Benchmark for AgIrF7 (Pnma)

Volume. Calculations give 16.11 Å³/atom with r2SCAN and 15.49 Å³/atom with r2SCAN0. In the lab it is 15.35 Å³/atom (diffraction).